Calculated properties

Crystal, Space group, Case, Theory, Remark, Result, expt.
ordered Cd₀.₂Zn₀.₈S₀.₈Se₀.₂, R3m, -, PET-OMAD-S (machine-learned potential), without LO-TO splitting, highest zone-center phonon frequency 333 cm-1, -
ordered Zr₀.₅Ti₀.₅Si₂(1 1 0) surface, F222, 6.4 Å thick, r²SCAN, doubtful: it includes the strain energy of another functional's geometry, surface energy 2.04 J/m2, -
Hf₂ZrC₃(0 0 1) surface, Immm, 19.5 Å thick, DFT-LDA, -, density of states within about 0.2 eV of the Fermi level 0.290 states/eV per atom, -
SrYTiB₂O₇, R3, -, GGA-PBE, doubtful: it includes the strain energy of another functional's geometry, energy of mixing from SrTi2B2O7 and SrY2B2O7 in the R32 structure 9.217 meV/atom, -
ordered Ba₀.₅Sr₀.₅O(11-20) surface, R-3m, 5.7 Å thick, r²SCAN, -, electron affinity 1.29 eV, -
ordered Sn₀.₂₅Ge₀.₇₅Se₀.₅Te₀.₅(0 1 0) surface, Cm, 4.1 Å thick, DFT-LDA, -, computed smallest direct gap 0.835 eV, -
ordered Sn₀.₅Ge₀.₅BiSbTe₄, -, 2D sheet, r²SCAN, doubtful, ionization energy 4.98 eV, -
MoSeTe, Pm, -, MS2, -, density of states within about 0.4 eV of the Fermi level 0.318 states/eV per atom, -
ordered Rb₀.₅K₀.₅Br₀.₅I₀.₅(1 1 0) surface, P4/mmm, 14.1 Å thick, HSE03, -, computed band gap 4.79 eV, -
CoNiSi4, R-3m, "(11-20) surface, 3.7 Å film", DFT-LDA, -, density of states within about 0.2 eV of the Fermi level 0.492 states/eV per atom, -
Mg2Pt3O8, R-3m, -, GGA-PBEsol, -, bulk modulus 141 GPa, -
ordered AlSb₀.₅P₀.₅, P-4m2, "neutral phosphorus vacancy, calculated in a cell of 32 atoms", GGA-PBE, doubtful, net spin moment of the cell 0.215 μB; largest spin moment on one atom 0.008 μB, -
diplatinum silicide (Pt₂Si), I4/mmm, "(1 0 0) surface, 7.9 Å thick", SevenNet-l3i5 (machine-learned potential), doubtful, surface energy 1.14 J/m2, -
MgAg₂La(1 1 0) surface, Fm-3m, 7.6 Å thick, PET-MAD-S 1.6 (machine-learned potential), -, surface energy 0.84 J/m2, -
Ge4S2SeTe, Pm, -, SevenNet-l3i5 (machine-learned potential), doubtful: it includes the strain energy of another functional's geometry, formation energy -0.17 eV/atom, -
Ga2Al2AsP3, Pm, -, WC, -, formation energy -0.46 eV/atom, -
Ti₂CSi(1 0 0) surface, Pmn2₁, 8.9 Å thick, GGA-PBE, -, mean distance to the nearest neighbour 2.116 Å; distance between the film's outermost nuclei 7.548 Å; shortest distance between two atoms 1.954 Å, -
NiTeSe, P3m1, -, PET-OMat-S (machine-learned potential), -, volume 20.4 Å³/atom, -
ordered Sn₀.₅Si₀.₅O₂, Cmmm, "nitrogen atom occupying an oxygen lattice site (next to 1 Si), +0.8% biaxial strain in the (001) plane ({001} in the parent tetragonal cell), 1/16 doping", PBE0@PBE, doubtful, computed widest gap near the Fermi level 3.102 eV, -
CaZnHf2O4F4, Cm, -, SevenNet-0 (machine-learned potential), -, shear modulus (Hill average) 27.35 GPa; Young's modulus (Hill average) 75.42 GPa; highest zone-centre vibration of the computed cell 643.1 cm⁻¹, -
WMoS2Te2, Cm, -, rev-vdW-DF2, -, volume 22.2 Å³/atom, -
CoWP(0 0 1) surface, Pnma, 13.4 Å thick, r²SCAN, -, work function 4.32 eV, -
palmierite-type Sr₃P₂O₈, -, "neutral phosphorus vacancy, calculated in a cell of 52 atoms", PBEsol+D3, -, net spin moment of the cell 1 μB; largest spin moment on one atom 0.257 μB, -
Bi2TiMoO8, C2, "neutral O vacancy (site 2 of 4), 24-atom cell", GGA-PBE, doubtful, net spin moment of the cell 0.103 μB; largest spin moment on one atom 0.041 μB, -
monoclinic gallium telluride, C2/m, "neutral gallium vacancy (site 1 of 3), Ga-rich limit, 36-atom supercell", PBE+D3(BJ), -, formation energy 1.70 eV, -
ordered MoS₀.₅SeTe₀.₅, P3m1, +1.6% biaxial strain in the (0001) plane, PBE+D3(BJ), -, computed gap between filled and empty levels 0.160 eV, -
CoCuAl2, Cmmm, "(010) surface, 9.8 Å film", EAM (force field), -, surface energy 1.28 J/m2, -
SnSb₂Te₄, R-3m, "2D sheet, N = 2 layers", DFT-LDA, -, ionization energy 4.92 eV, -
FePd, P63/mmc, "(10-10) surface, 6.9 Å film", GGA-PBEsol, -, work function 4.93 eV, -
InGa₅P₃Sb₃, Pm, -, PET-OMat-S (machine-learned potential), -, shear modulus (Hill average) 33.74 GPa; Young's modulus (Hill average) 83.77 GPa; highest zone-centre vibration of the computed cell 338.7 cm⁻¹, -
ordered Ge₀.₇₅Si₀.₂₅, P2/m, "arsenic atom occupying a germanium lattice site (next to 3 Ge and 1 Si), 1 of 24 replaced", r²SCAN, -, lattice constant a 6.522 Å; lattice constant b 3.953 Å; lattice constant c 6.865 Å; mean distance from the doped site to its 4 nearest neighbours 2.473 Å; change in volume per atom 0.391 %, -
Rh, Fm-3m, -, MEAM (force field), -, volume 13.7 Å³/atom, volume 13.75 Å³/atom (diffraction)